DFT results

PtTe<sub>3</sub> (P4/mmm) | AM05 | density of states within about 0.2 eV of the Fermi level 0.490 states/eV per atom
NbSe<sub>2</sub> (R-3m) | r2SCAN+rVV10 | theoretical band gap 0.00 eV [expt.: NbSe2 (P63/mmc): band gap = 0 eV (a metal, no gap)]
fluorite-type PtSn<sub>2</sub> (Fm-3m), (110)-plane biaxial strain: -1.2% | DFT (r2SCAN) | lowest optical phonon at the zone centre (negative if imaginary) 125.2 cm⁻¹
CsLiHgSe<sub>2</sub> (I-4m2) | DFT (PBEsol) (remark: doubtful) | mean electronic relative permittivity 6.644 | long-wavelength refractive index (mean over directions) 2.578
Cu<sub>2</sub>As (Fm-3m) | DFT (PBEsol) | density of states within about 0.2 eV of the Fermi level 0.381 states/eV per atom | mean Fermi velocity 8.176 10⁵ m/s | Drude plasma energy (mean over directions) 6.835 eV | resistivity times mean free path, ρλ (mean over directions) 8.923 10⁻¹⁶ Ω m²
MgCdZnSe<sub>3</sub> (R3m) | PET-OMAD-S (machine-learned potential) | elastic constant C44 13.90 GPa | Poisson's ratio (Hill average) 0.354 | longitudinal speed of sound in a polycrystal 3.947 km/s | transverse speed of sound in a polycrystal 1.874 km/s | elastic Debye temperature 213.2 K
Mg<sub>2</sub>LaHgP<sub>3</sub> (P6<sub>3</sub>/mmc), [11-20] axis strained uniaxially by +1.2% | DFT (LDA) | theoretical band gap 0.00 eV
Rb<sub>4</sub>HCl<sub>3</sub> (Cmmm), at a pressure of 8 GPa | DFT (PBEsol) | theoretical smallest direct gap 3.928 eV
LuTaSe4 (P2/c), -2% uniaxial strain along [010] | DFT (PBEsol) | lowest optical phonon at the zone centre (negative if imaginary) 40.46 cm⁻¹
BaMgAg<sub>2</sub>V<sub>2</sub>O<sub>8</sub> (P-3) | HSE12s | theoretical smallest direct gap 5.094 eV | hole mass (harmonic mean over directions) 2.159 m_e | shear modulus (Hill average) 37.07 GPa | Young's modulus (Hill average) 97.68 GPa | elastic constant C11 155.2 GPa | elastic constant C12 78.81 GPa
GaO (I4/mmm) | DFT (r2SCAN) | density 5.200 g/cm³ | mean distance to the nearest neighbour 2.010 Å | lattice constant a 3.633 Å | lattice constant c 8.296 Å | mean distance from the Ga site to its 4 nearest neighbours 2.010 Å
HfTiAu<sub>2</sub> (P4mm) | DFT (r2SCAN) (remark: without LO-TO splitting) | highest zone-center phonon 253 cm-1
CsRbYInO<sub>4</sub> (P2/m) | DFT (PBEsol) | lowest optical phonon at the zone centre (negative if imaginary) 57.01 cm⁻¹ | mean electronic relative permittivity 4.217 | long-wavelength refractive index (mean over directions) 2.054
Ga<sub>2</sub>Al<sub>3</sub>PN<sub>4</sub> (R3m) | DFT (PBEsol) | density of states within about 0.2 eV of the Fermi level 0.093 states/eV per atom
zinc-blende ZnS (F-43m), +2% uniaxial strain along [001] | PBEsol+U+D3(BJ)-ATM (remark: without LO-TO splitting) | highest zone-center phonon 295 cm-1 [expt.: unstrained ZnS (F-43m): highest zone-centre phonon = 278 cm⁻¹ (at 16 K, by Raman scattering)]
LiTlCd<sub>2</sub>F<sub>4</sub>Cl<sub>2</sub> (I4mm), at a pressure of 1 GPa | PET-OMat-S (machine-learned potential) | volume 20.8 Å³/atom
K2TaNbO6 (R3m) | DFT (r2SCAN) | bulk modulus 146 GPa
PdPtF<sub>6</sub> (R-3), +1% [0001] uniaxial strain, lateral dimensions fixed | DFT (r2SCAN) | density of states within about 0.2 eV of the Fermi level 1.083 states/eV per atom
La<sub>2</sub>GaNiB<sub>2</sub>N<sub>2</sub> (P-4m2) | DFT (LDA) | density of states within about 0.2 eV of the Fermi level 0.325 states/eV per atom
Na<sub>4</sub>AuBr<sub>3</sub> (Cmmm) | GAM | formation energy -1.21 eV/atom
γ′-Ni<sub>3</sub>Al (Pm-3m) | EAM (force field) (remark: without LO-TO splitting) | highest zone-center phonon 373 cm-1
RhPtZnGa (Pmmm) | hybrid DFT (HSE06) | formation energy -0.80 eV/atom
BeCu<sub>2</sub>SiS<sub>4</sub> (I-42m), under biaxial strain of +3% in the (100) plane, other dimensions fixed | HSE03 | theoretical band gap 2.39 eV
Ta<sub>2</sub>NiAl<sub>3</sub> (P6<sub>3</sub>/mmc) | DFT (r2SCAN) | volume 14.6 Å³/atom